First-principles data

Compound; Symmetry; Functional; Result; experimental value
CsKCd2P2; P-3m1; r2SCAN with spin–orbit coupling; "valence spin splitting 0.00 meV; valence spin splitting coefficient α 0.00 eV Å; conduction spin splitting 0.00 meV; conduction spin splitting coefficient α 0.00 eV Å"; -
Ta3V4Sn; P4/mmm; DFT (r2SCAN); "nearest neighbours (Ta–V) 2.72 Å; nearest neighbours (V–Sn) 2.81 Å"; -
WHgCl4; P-1; hybrid DFT (HSE06); sizes of the largest moments within atomic spheres (W) 1.78 μB; -
Zn2Rh7Y3; R-3m; DFT (r2SCAN); "reflectance (450 nm) 60 %; reflectance (550 nm) 63 %; reflectance (633 nm) 64 %; reflectance (650 nm) 63 %"; -
RbNa2Te2; P21/m; r2SCAN+rVV10; energy of formation -1.01 eV per atom; -
C8H8Cl2O6; P21/c; r2SCAN+rVV10; volume 10.3 Å³ per atom; volume 11.04 Å³/atom (150 K, diffraction)
GaRbS2; C2/c; r2SCAN+rVV10; "bulk over shear modulus 1.96; longitudinal sound speed 4.07 km/s; transverse sound speed 2.24 km/s; mean sound speed 2.50 km/s; Debye temperature 251 K; minimum lattice thermal conductivity 0.54 W/(m K)"; -
Y3Zn2In3; Cmcm; DFT (r2SCAN); "states at the Fermi level per eV per atom of its element (Y 4d) 0.76; states at the Fermi level per eV per atom of its element (Zn 3d) 0.012; states at the Fermi level per eV per atom of its element (In 5s) 0.020; states at the Fermi level per eV per atom of its element (In 5p) 0.24"; -
Pb2BaAs2; R-3m; r2SCAN+rVV10; computed band gap 0.00 eV; -
GaAgLa2; P4/mmm; DFT (r2SCAN); "mean Bader basin volume (La) 25.0 Å³; mean Bader basin volume (Ag) 29.9 Å³; mean Bader basin volume (Ga) 29.1 Å³"; -
TiMn7Ca7SrO23; P1; r2SCAN+U; "elastic constant (C24) 1.4 GPa; elastic constant (C25) 1.2 GPa; elastic constant (C26) 1.0 GPa; elastic constant (C34) -0.6 GPa; elastic constant (C35) 0.8 GPa; elastic constant (C36) -10.9 GPa"; -
Pu2Rb5F12; C2/m; r2SCAN+U; spin polarisation of current 100 %; -
In6AgSr2; C2/m; DFT (r2SCAN); "unscreened plasma energy of free electrons 4.91 eV; least unscreened plasma energy over polarisations 4.29 eV; lowest plasmon 11.02 eV; plasmonic quality −ε1/ε2 at 633 nm 0.59; sunlight absorbed by an opaque piece 31 %; daylight through a 10 nm film 22 %"; -
Yb2Te5O13; P-1; r2SCAN+rVV10; sizes of spin moments (with spin-orbit coupling, Yb) 0.86 μB; -
ordered Hg0.4Cd0.4Zn0.2Se; I-4m2; r2SCAN+rVV10 shifted to the HSE06 gap; "computed onset above band gap 0.03 eV; onset of direct absorption at 10 per μm 2.05 eV; direct absorption at 589 nm 11 per μm; efficiency of an ideal solar cell 0.5 μm thick by direct absorption 24.5 %"; -
Sc4ZrAg; P4/mmm; DFT (r2SCAN); hydrostatic bulk modulus 68.3 GPa; -